Computed values

DFT-r2SCAN predicts that ZrWC (space group P3m1, #156) has an a-axis length of 3.139 Å and a lattice parameter c of 5.069 Å.
LDA+U predicts that ordered SrZr$_{0.5}$Ti$_{0.5}$O$_3$ (space group Fm-3m, #225) (remark: doubtful: the cell and its end members may not have kept one structure) has a ΔH$_{mix}$ relative to SrTiO$_3$ (Pm-3m) and SrZrO$_3$ (Pm-3m) of -3.194 meV atom⁻¹.
DFT-r2SCAN predicts that the (10-10) surface of ZrTi2N3 (space group P-3m1) (10.6 Å film) has a γ$_{surf}$ of 2.65 J/m^2.
rev-vdW-DF2 gives a 2D sheet of SnSb$_2$Te$_4$ (space group R-3m, #166) (2 layers thick) a direction-averaged hole mass m$_h$ (harmonic mean) of 1.509 mₑ.
PBE+D3(BJ) gives a (001) slab of Sr$_2$CuO$_4$ (space group I4/mmm, #139) (6.2 Å thick layer) (remark: doubtful: it includes the strain energy of another functional's geometry) a γ$_{surf}$ of 0.78 J/m^2.
HSE06@PBE gives a 2D sheet of ordered In$_{0.5}$Ga$_{0.5}$Se (space group Pm, #6) (2 layers thick) a computed VBM–CBM gap of 1.81 eV.
DFT-r2SCAN predicts that B2 cesium chloride has a cell volume per atom of 35.5 Å³ per atom. Measurements on CsCl (Pm-3m) find a volume of 35.04 Å³/atom (diffraction).
SCAN predicts that the (100) surface of Ge2Si5C (space group I-4) (7.9 Å film) (remark: doubtful: it includes the strain energy of another functional's geometry) has a γ$_{surf}$ of 1.65 J/m^2.